Computed values

At the GGA-PBEsol level, monoclinic CaSi2O5 shows a bulk modulus K of 171 GPa. When it is measured, the bulk modulus is 178.2 GPa (titanite structure, A2/a, isothermal, high-pressure phase, K' fixed at 4, high-pressure X-ray diffraction).
According to PET-OMat-S (machine-learned potential), ZrCu3S4 [P-43m] has a longitudinal wave speed c_L in a polycrystal of 3.993 km s⁻¹, a transverse sound velocity v_t of the polycrystalline aggregate of 2.247 km s⁻¹ and a Debye temperature from elastic constants of 266.4 K.
According to rev-vdW-DF2, Hf4NbSe5Te5 [P3m1] has an average DOS within approximately ±0.4 eV of the Fermi level of 0.349 states/eV per atom.
At the BLYP level, ZnO [P3m1] (+2.4% biaxial strain in the (0001) plane) shows an electron effective mass m* of 0.14 m_e. Experiment gives unstrained ZnO (P63mc) an electron mass of 0.27 m_e (mean value).
According to GGA-PBEsol, Cs2LuInI6 [P4/mmm] (P4/mmm site ordering, fraction of unlike pairs = 33%) has a mean atomic volume of 46.4 A^3/atom.
At the optB86b-vdW level, La2CoPt3Ge4 [P-4m2] (ferromagnetic order) shows a total magnetic moment per atom of 0.11 μB per atom.
At the SevenNet-0 (machine-learned potential) level, BaAuLiGe2 [I-4m2] shows a modulus of rigidity (Hill average) of 16.31 GPa, a Hill-averaged Young's modulus of 43.77 GPa, a C11 of 71.84 GPa, a C12 of 22.39 GPa, a C13 of 40.69 GPa and a C33 of 65.54 GPa.
At the rev-vdW-DF2 level, MnSnS4 [P2/m] (ferromagnetic (001) planes stacked antiferromagnetically) shows a mean atomic volume of 20.0 A^3/atom.
According to PBEsol+DMFT, FeCo5Ga4 [P4/mmm] (+1.6% biaxial strain in the (100) plane) has a maximum PM-phase persistent d-shell moment of 2.513 Bohr magnetons and a max. instantaneous d moment of 2.739 Bohr magnetons.
At the rev-vdW-DF2 level, Sn4ZrS10 [P-3m1] shows a mean atomic volume of 22.9 A^3/atom.
At the HISS level, ordered Cu2Al0.5In0.5S3 [Cm] (-1% strain applied along the [001] axis) shows an average DOS within approximately ±0.4 eV of the Fermi level of 0.379 states/eV per atom, a strain energy of 0.422 meV/atom and a σ (uniaxial, tension positive) of -0.682 GPa.
At the GGA-PBEsol level, Ba2Sc2O5 [P4/mmm] (P = 6 GPa) shows a mean atomic volume of 14.7 A^3/atom.
According to r2SCAN+D3(BJ), Hf2PtS6 [R-3] (P = 2 GPa) (remark: doubtful) has an optical constant n at 589 nm of 3.763 and a k (589 nm) of 1.421.
At the LDA level, C6H8N8S8 [C2/m] (P = 3 GPa) shows a computed bandgap energy of 0.00 eV.
According to GGA-PBEsol, Hf2NbSn [Cmcm] has a bulk modulus K of 134 GPa.
At the rSCAN level, tin(IV) selenide (SnSe2) [I4/mcm] (remark: doubtful: it includes the strain energy of another functional's geometry) shows a formation energy from the elements of -0.20 eV atom⁻¹. Measurements on SnSe2 (P-3m1) find a formation enthalpy of -124.7 kJ/mol, or -0.4308 eV/atom (298 K).
According to r²SCAN, V2GaC [R-3m] has a formation energy from the elements of -0.54 eV atom⁻¹.
According to GGA-PBEsol, FeB-type MnB [Pnma] (+0.75% uniaxial strain along [010]) has a total magnetic moment per atom of 0.88 μB per atom. As measured, unstrained MnB (Pnma) has a saturation moment per atom of 0.96 μB.
At the r²SCAN level, Ti3GaN2 [P63/mmc] (P = 10 GPa) shows a mean atomic volume of 11.2 A^3/atom.
According to PET-MAD-S 1.6 (machine-learned potential), Pt7Ge2Si2 [P3m1] (remark: without LO-TO splitting) has a maximum zone-center phonon frequency (no LO-TO splitting) of 393 1/cm.
According to HSE, Ti2Nb4Mo8AlAg [C2/m] (-0.8% strain applied along the [100] axis) has a computed bandgap energy of 0.00 eV.
At the SevenNet-0 (machine-learned potential) level, Co5AlCu [I4mm] shows a C44 of 70.80 GPa, a Poisson's ratio (Hill) of 0.355, a longitudinal wave speed c_L in a polycrystal of 5.426 km s⁻¹, a transverse sound velocity v_t of the polycrystalline aggregate of 2.572 km s⁻¹ and a Debye temperature from elastic constants of 383.6 K.
At the GGA-PBEsol level, CuPTe3 [P42/mnm] shows a mean atomic volume of 26.2 A^3/atom.
According to PBEsol+SOC, KSmS2 [R-3m] has an average DOS within approximately ±0.2 eV of the Fermi level of 1.947 states/eV per atom, a largest local magnetic moment (spin contribution) of 5.098 Bohr magnetons and a magnitude of the largest atomic orbital magnetic moment of 2.006 Bohr magnetons.
According to PBEsol+SOC, NpPSe [P4/nmm] has a total magnetic moment per atom of 1.00 μB per atom.
At the HSE level, LiAgSn2Te2F2 [P-4m2] shows a formation energy from the elements of -1.08 eV atom⁻¹.
According to GGA-PBEsol, beta-tridymite silicon dioxide [P63/mmc] has an electron effective mass m* of 0.58 m_e. As measured, SiO2 (amorphous) has an electron mass of 0.5 m_e (film, tunnelling effective mass, thermally grown thin oxide, Fowler-Nordheim tunnelling).
According to r2SCAN+D3(BJ), C6H12 [P21/c] (P = 3 GPa) (remark: doubtful) has a hole eff. mass (directional harmonic avg.) of 1.904 m_e.
At the HSE level, Ag2SbAlSe4 [Ama2] shows a computed bandgap energy of 0.35 eV.
At the SevenNet-l3i5 (machine-learned potential) level, Sr2LaTaO6 [R-3] (remark: without LO-TO splitting) shows a maximum zone-center phonon frequency (no LO-TO splitting) of 735 1/cm.
At the LDA level, B2 NiMn (+1% biaxial strain in (001), no Poisson relaxation) shows a total magnetic moment per atom of 2.10 μB per atom.
At the r²SCAN level, tetragonal caesium superoxide shows a mean atomic volume of 23.1 A^3/atom. When it is measured, the volume is 24.55 Å³/atom (diffraction).